InS (indium monosulfide), 2D form, uniaxial strain εyy = -0.8%, y in-plane and ⊥ shortest lattice vector; DFT-PBE; EA: 4.62 eV
Cd4SSeTe2 in R3m; Stillinger-Weber (force field); elastic constant C44: 23.66 GPa; isotropic Poisson ratio (VRH): 0.278; longitudinal wave velocity of the polycrystalline aggregate: 3.798 km s⁻¹; transverse elastic wave velocity in the polycrystal: 2.106 km s⁻¹; θD from elastic constants: 225.0 K
Cd4SeTe3 in P3m1, +2% biaxial strain parallel to (0001); MACE-MPA-0 (machine-learned potential) (remark: without LO-TO splitting); maximum zone-center phonon frequency (no LO-TO splitting): 168 cm^-1
anti-CdI2-type tantalum hemicarbide, +1% biaxial strain parallel to (0001); SevenNet-0 (machine-learned potential); mean atomic volume: 14.2 Å^3/atom; vs observed: unstrained Ta2C (P-3m1): volume 13.77 Å³/atom (293 K, diffraction)
MoTi4N5 in R-3m; MACE-MPA-0 (machine-learned potential); mean atomic volume: 9.7 Å^3/atom
rock-salt lithium chloride, +2% biaxial strain parallel to (001); PBE+D3(BJ); mean atomic volume: 16.4 Å^3/atom; vs observed: unstrained LiCl (Fm-3m): volume 17.00 Å³/atom (diffraction)
Sn4As3 in R-3m; DFT (LDA) (remark: doubtful: it includes the strain energy of another functional's geometry); ΔHf: -0.10 eV atom⁻¹
AgNO3 (silver(I) nitrate) in R3m; DFT-PBE (remark: doubtful); orientationally averaged effective hole mass (harmonic average): 2.391 m_e